Calculated properties

Ta₄Nb₃Cr (space group P4/mmm, #123) / r²SCAN / Ta–Cr nearest-neighbor distance: 2.73 angstrom / Ta–Nb nearest-neighbor distance: 2.83 angstrom
Ca₂PO₃N (space group Pnma, #62) / r²SCAN / conduction-band density-of-states effective mass: 0.62 m_e / effective density of states at the conduction band edge at 300 K: 1.2e+19 cm^-3 / energy separation to the next conduction band: 0.22 eV / hole effective mass: 1.3 m_e / m_h* (DOS): 2.7 m_e / VB effective density of states at 300 K: 1.1e+20 cm^-3
YbTc₂O₈ (space group P-3m1, #164) / r2SCAN+rVV10 / unscreened Drude plasma energy: 0.66 eV / lowest bare plasma energy over all polarisations: 0.56 eV / lowest plasmon energy: 8.85 eV / total solar absorptance of an opaque surface: 84 % / luminous transmittance T_lum for a 10 nm thin film: 91 % / hyperbolic bandwidth: 0.00 eV
CrTa₃S₆ (space group P6₃22, #182) / r²SCAN / saturation magnetic polarisation J_s: 0.20 T / spin polarisation P(E_F): 87 %; vs measured: saturation moment per atom = 0.28 μB (magnetometry)